Calculated properties

Si₅GeN₈ [Pm], +3% [100] uniaxial strain, lateral dimensions fixed by GFN1-xTB (tight binding) → energy relative to the unstrained structure 9.085 meV atom⁻¹, longitudinal stress in uniaxial tension (+) or compression (−) 8.290 GPa
KMoS2 [P-1], +1% uniaxial strain along [100] by HSE03 → calculated E_g 1.26 eV
TaNbO₅ [Pmn2₁] by DFT-PBE → calculated minimum direct band gap 2.834 eV
Pb2ZrTiO6 [Pmm2], -4.5% uniaxial strain along [010], other dimensions held by DFT-PBEsol → energy relative to the unstrained structure 23.69 meV atom⁻¹, longitudinal stress in uniaxial tension (+) or compression (−) -12.37 GPa
rhodochrosite (MnCO₃) [R3̄c] by DFT-PBEsol → V/N 9.9 Å³ per atom [experiment: volume 10.29 Å³/atom (295 K, diffraction)]
RbH [Fm-3m], on the lattice of KH by DFT-PBEsol → Voigt–Reuss–Hill shear modulus 11.24 GPa, E_VRH 28.93 GPa, elastic modulus C11 53.87 GPa, elastic modulus C12 7.10 GPa, elastic modulus C44 6.55 GPa
B₂AlAsSb₂ [P3m1] by DFT-PBEsol → bulk modulus K 90 GPa
Hf₂ZrTiSe₈ [P3̄m1] by r2SCAN+D3(BJ) → cell length a 3.711 angstrom, length of lattice vector c 24.56 angstrom, density 6.395 g/cm3, mean nearest-neighbour distance 2.643 angstrom, shortest Ti–neighbor distance in the first coordination shell 2.587 angstrom, maximum first-shell Ti–neighbour separation r_max 2.587 angstrom